Tl3SbO3 in P31m was studied in hybrid DFT (HSE06), where its calculated band gap equals 2.3 eV.
Within DFT (r2SCAN), Li2PtSi3 in P6_3/mmc, #194 is found to have a calculated band gap of 0.0 eV.
Within r2SCANh, orthorhombic AgF2 is found to have a calculated band gap of 2.0 eV. When it is measured, the band gap is 2.2 eV (alpha-AgF2, ceramic, spectroscopic ellipsometry).
KBaF3 in R3c, #161 was studied in DFT (r2SCAN), where its calculated band gap equals 6.5 eV.
Within hybrid DFT (HSE06), CsCuCdTe2 in I-4m2, #119 is found to have a calculated band gap of 2.1 eV.
Hg2GeTe4 in I-42m, #121 was studied in hybrid DFT (HSE06), where its calculated band gap equals 1.1 eV. When Hg2GeTe4 (I-4) is measured, the band gap is 0.4 eV (polycrystal, Goldsmid-Sharp estimate from the measured Seebeck maximum).
Within DFT (PBE), LaBiSe3 in Pnma is found to have a calculated band gap of 1.2 eV.
K2MgH4 in I4/mmm, #139 was studied in hybrid DFT (HSE06), where its calculated band gap equals 2.3 eV.
Within DFT (r2SCAN), Sr2Sb3 in I4/mmm is found to have a calculated band gap of 0.0 eV.
MgZn2P2 in P4_2/nmc, #137 was studied in HSEsol, where its calculated band gap equals 1.8 eV.
Within DFT (r2SCAN), InOsO4 in P2_12_12, #18 is found to have a calculated band gap of 0.3 eV.
Within hybrid DFT (HSE06), CsK2Bi in Fm-3m, #225 is found to have a calculated band gap of 1.1 eV.
Within hybrid DFT (HSE06), BaAuBO3 in P2_1/m, #11 is found to have a calculated band gap of 2.1 eV.
Within DFT (r2SCAN), EuH2B2O3 in P321 is found to have a calculated band gap of 1.2 eV.
Sc2Be15Zn2 in R-3m, #166 was studied in DFT (PBE), where its calculated band gap equals 0.0 eV.
KMgBr3 in Pnma, #62 was studied in DFT (r2SCAN), where its calculated band gap equals 4.7 eV.
Within DFT (r2SCAN), Ba2BiO4 in C2/m, #12 (no spin) is found to have a calculated band gap of 0.3 eV.
Within DFT (r2SCAN), trirutile-type Li2TiF6 is found to have a calculated band gap of 5.1 eV.
Within hybrid DFT (HSE06), BaYbP2O6 in P312, #149 is found to have a calculated band gap of 2.3 eV.
Li3GaB2O6 in I-42d was studied in DD-r2SCANH with spin-orbit coupling, where its calculated band gap equals 9.1 eV.
Within hybrid DFT (HSE06), CaNbSe2 in P-1 is found to have a calculated band gap of 0.5 eV.
Within hybrid DFT (HSE06), LiGeP in P63mc is found to have a calculated band gap of 0.7 eV.
Within HSEsol, Cs2AgBiBr6 in R-3m, #166 is found to have a calculated band gap of 1.7 eV. In experiments on Cs2AgBiBr6 (double perovskite, Fm-3m), the band gap is 1.95 eV (diffuse reflectance).
defect chalcopyrite ZnAl2Te4 was studied in DD-r2SCANH with spin-orbit coupling, where its calculated band gap equals 2.5 eV.
Within r2SCAN0, Li2SiF6 in P-31m is found to have a calculated band gap of 12.9 eV.
Al2SiO5 in P2_1/m, #11 was studied in hybrid DFT (HSE06), where its calculated band gap equals 6.9 eV. Experiment gives Al2SiO5 (Pnma) a band gap of 9.1 eV (single crystal, XPS valence edge plus core-level electron energy loss onset).
RbScO2 in P-6m2, #187 was studied in hybrid DFT (HSE06), where its calculated band gap equals 4.1 eV.
Within hybrid DFT (HSE06), RbCd(NO2)3 in R3, #146 is found to have a calculated band gap of 4.2 eV.
Within DFT (PBE), Na2Fe3Cl8 in R3m is found to have a calculated band gap of 0.4 eV.
Within hybrid DFT (HSE06), CaMg4CdN4 in P-3m1, #164 is found to have a calculated band gap of 2.3 eV.
PbBr2 in Fm-3m, #225 was studied in hybrid DFT (HSE06), where its calculated band gap equals 3.6 eV. Measurements on PbBr2 (Pnma) find an optical gap of 3.97 eV (8 K, polarized reflectance).
SrLuCuS3 in Cmcm, #63 was studied in HSEsol, where its calculated band gap equals 2.1 eV.